Computed values

Experimentally, Ba2BiNbO6 (double perovskite, R-3) has a smallest direct gap of 3.24 eV (film, UV-vis transmission and reflection). With revM06, we obtain for Ba2BiNbO6 in C2/m, #12 ([001] axis strained uniaxially by +1.6%) a calculated direct gap Eg,dir of 4.906 eV.
With HSE06 hybrid DFT, we obtain for CsK2I3 in P-3m1 a calculated direct gap Eg,dir of 4.802 eV.
With r2SCANh, we obtain for NaCd2InSe3S in Cm a calculated direct gap Eg,dir of 2.069 eV.
Calculations on Fr4ZnP2 in R-3m, #166 with HSE06 hybrid DFT yield a calculated direct gap Eg,dir of 1.249 eV.
With HSE06 hybrid DFT, we obtain for KInCl2 in R-3m, #166 a calculated direct gap Eg,dir of 2.184 eV.
With HISS+SOC, we obtain for BaZn2N2 in P-3m1 a calculated direct gap Eg,dir of 2.446 eV.
Calculations on LiScC in F-43m, #216 ([111] axis strained uniaxially by -1%) with SCAN yield a calculated direct gap Eg,dir of 1.200 eV.
Calculations on NaSr2RbCl6 in R3, #146 with HSE06 hybrid DFT yield a calculated direct gap Eg,dir of 6.597 eV.
Calculations on RbBrF2 in P63/mmc, #194 (-1% (0001) biaxial strain) with revTPSS yield a calculated direct gap Eg,dir of 3.121 eV.
With HSE06 hybrid DFT, we obtain for Mg3HgSe4 in P-43m, #215 (+0.8% (111) biaxial strain) a calculated direct gap Eg,dir of 2.219 eV.
Experiment gives unstrained CdSe (hexagonal, P63mc) a band gap of 1.8 eV. With HSE06 hybrid DFT, we obtain for cadmium(II) selenide in Fm-3m, #225 (-2% (001) biaxial strain) (remark: doubtful) a calculated direct gap Eg,dir of 2.044 eV.
Calculations on MgZn5CdTe7 in Cm, #8 with GW (G₀W₀@r2SCAN) yield a calculated direct gap Eg,dir of 2.401 eV.
Calculations on HfTi2Fe3Al6 in Imm2, #44 with HSE06 hybrid DFT yield a calculated direct gap Eg,dir of 0.980 eV.
Calculations on SrBi2O4 in C2/m, #12 ([001] axis strained uniaxially by -2%) with HSE06+D3(BJ) yield a calculated direct gap Eg,dir of 3.809 eV, an energy relative to the unstrained structure of 0.780 meV per atom and a uniaxial stress (tension positive) of -0.776 GPa.
Calculations on Cu2HgSiSe4 in I-42m, #121 (-3% (001) biaxial strain) with OFR2 yield a calculated direct gap Eg,dir of 0.217 eV.
With HSE06+D3(BJ), we obtain for CdThBr6 in C2/m, #12 a calculated direct gap Eg,dir of 4.209 eV, an arithmetic mean of the Voigt and Reuss shear moduli of 10.79 GPa, a polycrystalline Young's modulus (Hill) of 27.50 GPa and a Hill-averaged Poisson ratio of 0.275.
Calculations on Rb2AgF3 in Immm, #71 with DFT-LDA yield a calculated direct gap Eg,dir of 1.902 eV.
With HSE06 hybrid DFT, we obtain for Ga2Al3Sb5 in I-4m2, #119 a calculated direct gap Eg,dir of 1.286 eV.
Calculations on BaYSe2F in P4/mmm, #123 (-3% (001) biaxial strain) with HISS yield a calculated direct gap Eg,dir of 3.088 eV.
With HSE06 hybrid DFT, we obtain for BaSrPb2O6 in Imm2 a calculated direct gap Eg,dir of 0.874 eV.
With BLYP, we obtain for MgCdZn2Te4 in P-42m, #111 a calculated direct gap Eg,dir of 1.152 eV.
Experimentally, unstrained AgAlSe2 (chalcopyrite, I-42d) has a band gap of 2.55 eV. With HSE06 hybrid DFT, we obtain for silver aluminum diselenide in P3m1, #156 ([1-100] axis strained uniaxially by +1.5%) a calculated direct gap Eg,dir of 1.992 eV, an energy relative to the unstrained structure of 0.858 meV per atom and a uniaxial stress (tension positive) of 1.065 GPa.
Calculations on InB3N4 in P-43m, #215 (pressure: 12 GPa) with M06-SX yield a calculated direct gap Eg,dir of 5.103 eV.
Calculations on ScZnAsO in R-3m, #166 (in the unit cell of YZnAsO) with r2SCAN+D3(BJ) yield a calculated direct gap Eg,dir of 0.719 eV.
Calculations on strontium disulfide in I4/mcm, #140 (pressure: 1.5 GPa) with HSE06 hybrid DFT yield a calculated direct gap Eg,dir of 2.951 eV.
Measurements on unstrained Al2O3 (α, R-3c) find a band gap of 8.8 eV (direct). With DFT (PBEsol), we obtain for aluminium oxide in R3m, #160 (+2.4% (10-10) biaxial strain) a calculated direct gap Eg,dir of 3.872 eV.
Calculations on LaBiO4 in I41/a, #88 with HSE06 hybrid DFT yield a calculated direct gap Eg,dir of 2.757 eV.
Calculations on MgCd2S3 in P3m1, #156 (-3% (0001) biaxial strain) with HISS yield a calculated direct gap Eg,dir of 2.886 eV.
Calculations on MgSc2Te4 in R-3m, #166 with HSE06+D3 yield a calculated direct gap Eg,dir of 2.373 eV.
With HSE06 hybrid DFT, we obtain for KLiCdO2 in P3m1, #156 a calculated direct gap Eg,dir of 2.719 eV.
With r2SCAN meta-GGA, we obtain for rhombohedral barium bismuth oxide in R-3, #148 ([0001] axis strained uniaxially by -1.6%) a calculated direct gap Eg,dir of 1.333 eV.
Calculations on KLa2NbO6 in C2/m, #12 (-1.5% (010) biaxial strain) with HSE06 hybrid DFT yield a calculated direct gap Eg,dir of 5.371 eV, an energy relative to the unstrained structure of 4.669 meV per atom and an avg. in-plane stress (+ = tension) of -3.254 GPa.